1. LuIrAl (P-62m): PBEsol lowest optical phonon at the zone centre (negative if imaginary) 78.57 cm⁻¹
2. GeAs2O7 (P63/m), in the unit cell of SiAs2O7: HSE06 calculated smallest direct gap 5.262 eV
3. MgCo4Ga3 (R-3m): PBEsol+DMFT largest lasting moment of a d shell in the paramagnet 0.119 μB, largest instantaneous moment of a d shell 1.370 μB, mass enhancement of the quasiparticles 1.462
4. Hf2GaC (R3m), at 8 GPa: WC mean Fermi velocity 5.744 10⁵ m/s
5. TaWSSe3 (P-3m1), at 6 GPa: r²SCAN+D3(BJ) volume 19 Å³/atom
6. MgBePbSiAs4 (C2): r2SCAN formation energy -0.2 eV/atom
7. Ta2O5 (P-1), in the unit cell of V2O5: GW (G0W0@HSE06) calculated band gap 5.5 eV [lab value: unstrained Ta2O5 (phase not stated): band gap = 3.9 eV]
8. MgTiO3 (Cmcm), in the unit cell of MgSiO3: rigid-ion Morse (force field) shear modulus (Hill average) 111.8 GPa, Young's modulus (Hill average) 301.6 GPa, Poisson's ratio (Hill average) 0.348, longitudinal speed of sound in a polycrystal 10.23 km/s, transverse speed of sound in a polycrystal 4.937 km/s, elastic Debye temperature 803.4 K [lab value: unstrained MgTiO3 (R-3): Debye temperature = 687 K (from elastic constants, from the density and sound velocities measured by Liebermann); unstrained MgTiO3 (ilmenite structure, R-3): longitudinal speed of sound = 8.38 km/s (polycrystal), transverse speed of sound = 4.49 km/s (polycrystal)]
9. NaMg2AlSeS3 (Cm), -1% biaxial strain parallel to (010): GLLB-SC (remark: doubtful) hole mass (harmonic mean over directions) 1.972 m_e
10. Mg2NiLi (Fm-3m): HSE06 elastic constant C44 39.08 GPa, Poisson's ratio (Hill average) 0.275, longitudinal speed of sound in a polycrystal 5.602 km/s, transverse speed of sound in a polycrystal 3.121 km/s, elastic Debye temperature 412.3 K
11. Y3GeN (Pm-3m): PBEsol formation energy -1.1 eV/atom
12. MgCrRh4Ga2 (P4/mmm): r2SCAN magnetic moment 0.0 μB/atom
13. Ga5Al3Te3Se5 (P3m1), at 0.5 GPa: LDA hole mass (harmonic mean over directions) 0.212 m_e
14. B2PN (Amm2): rev-vdW-DF2 calculated smallest direct gap 0.943 eV
15. Cu3IrCd8 (Pm-3m): BEEF-vdW density of states within about 0.4 eV of the Fermi level 0.419 states/eV per atom, shear modulus (Hill average) 5.71 GPa, Young's modulus (Hill average) 16.49 GPa, elastic constant C11 63.87 GPa, elastic constant C12 42.67 GPa, elastic constant C44 3.67 GPa
16. Ba2SiS4 (Ama2): LDA (remark: doubtful: it includes the strain energy of another functional's geometry) formation energy -1.7 eV/atom
17. fergusonite LuNbO4 (C2/c), +1.5% biaxial strain in the (001) plane: MACE-MPA-0 (machine-learned potential) energy relative to the unstrained cell 3.265 meV/atom, mean in-plane stress, positive in tension 2.670 GPa
18. NbMnAl (P63/mmc), spins ferromagnetic: HISS magnetic moment 1.0 μB/atom
19. Hf2RuPdP2 (P-4m2): PBEsol bulk modulus 172 GPa
20. PbBi2O6 (P-31m), in the unit cell of CaBi2O6: MACE-MPA-0 (machine-learned potential) bulk modulus 115 GPa
21. Mo3S2Se4 (Cm), +2.25% biaxial strain in the (001) plane, other dimensions held: HSE06+D3(BJ) calculated smallest direct gap 1.860 eV
22. Cu2HfTe3 (C2/m), ε_[100] = -1.2%, uniaxial: HSE06 volume 25 Å³/atom [lab value: unstrained Cu2HfTe3 (C2/m): volume = 24.42 Å³/atom (diffraction)]
23. FeNi7B4 (Cmm2): PBEsol formation energy -0.3 eV/atom
24. Au2Sn3Pb (P-4m2): r2SCAN volume 26 Å³/atom